Simulation summary

compound & symmetry & system & theory & result & experiment \\
\hline
C20H10N4O2 & P-1 & at 4 GPa & r²SCAN+rVV10 & electron band mass 1.24 m_0 & - \\
KCaNb2O6 & Cmmm & +1.5% shear strain between [010] and [001] & DFT (r2SCAN) & theoretical band gap 0.00 eV & - \\
NbMo2CrN2 & P4mm & - & DFT (PBEsol) & net spin moment 0.29 μB/atom & - \\
AgIn5 & Cmmm & +0.8% biaxial strain in the (100) plane & DFT (r2SCAN) & lattice constant a 4.515 Å; unit-cell parameter b 14.18 Å; unit-cell edge length c 4.598 Å; crystal density 7.697 g/cc; ⟨d$_{NN}$⟩ 3.197 Å; distance from silver to the closest atom in its first coordination shell 3.185 Å & - \\
wurtzite BP & P6$_{3}$mc & - & PBE0-1/3 & theoretical minimum direct band gap 4.908 eV & BP (F-43m): smallest direct gap 4.25 eV (film, photo- and electroreflectance) \\
BiOI & - & two-dimensional (2D) nanosheet & DFT (r2SCAN) & ⟨d$_{NN}$⟩ 2.695 Å; distance between the outermost atomic planes 6.178 Å; lattice constant a 4.005 Å; mean distance between the iodine site and the 8 closest atoms 3.536 Å & - \\
intermetallic NbAg$_{2}$ & P6/mmm & - & DFT (r2SCAN) & C$_{13}$ 63.47 GPa; C$_{44}$ 38.81 GPa; VRH Poisson's ratio 0.307; polycrystalline longitudinal sound velocity 4.870 km s⁻¹; v$_{t}$ (polycrystal) 2.570 km s⁻¹; Debye temperature derived from elastic moduli 331.9 K & - \\
intermetallic Mo$_{2}$Ir$_{3}$Co$_{3}$ & P-6m2 & - & LDA (VWN) & theoretical band gap 0.00 eV & - \\
TaS (tantalum sulfide) & I4$_{1}$md & - & DFT (PBEsol) & bulk elastic modulus 218 GPa & - \\
Cs$_{4}$RbCuSb$_{2}$ (cesium rubidium copper antimonide) & R-3m & +2% uniaxial strain along [1-100] & B3LYP & theoretical minimum direct band gap 1.875 eV & - \\
ordered Cd$_{0.75}$Hg$_{0.25}$S & Pm-3m & - & hybrid DFT (HSE06) & theoretical band gap 0.00 eV & - \\
GeBr3 & R-3 & - & r²SCAN+rVV10 & theoretical band gap 3.17 eV & - \\